First-principles data

Crystal  Symmetry  System  Functional  V/N [Å^3/atom]  experimental value
Ni4Mn3SnO12  Im-3, #204  -  PBE+U  10.0  -
Mo  Im-3m, #229  -  DFT (PBEsol)  15.4  volume 15.59 Å³/atom (diffraction)
Pb2TiSnO6  I4mm  at 6 GPa  r2SCAN+rVV10  12.4  -
HfTaAlC  P-6m2, #187  -  DFT (PBE)  15.4  -
marcasite-type RuAs2  Pnnm  +1.5% uniaxial strain along [010]  SevenNet-l3i5 (machine-learned potential)  17.3  unstrained RuAs2 (Pnnm): volume 16.61 Å³/atom (diffraction)
hexagonal La2O2S  -  ε_biax = +1.2% in the (10-10) plane  DFT (PBEsol)  19.4  unstrained La2O2S (P-3m1): volume 19.70 Å³/atom (diffraction)
arsenopyrite-type CoSb2  -  -  DFT (PBEsol)  19.5  -
hcp Co  P6_3/mmc, #194  -  revPBE  11.1  volume 11.07 Å³/atom (diffraction)
ZnGa2S4  R-3m  -  PET-OMAD-S+D3(BJ) (machine-learned potential)  19.2  -
HfTi2VO8  P-4m2  +1.2% biaxial strain in the (001) plane  PET-OMat-S (machine-learned potential)  12.4  -
RuGe2  Cmce, #64  -  PET-MAD-S 1.6 (machine-learned potential)  16.0  -
WMoS2Se2  P-6m2, #187  -  PBE+D3(BJ)  18.5  -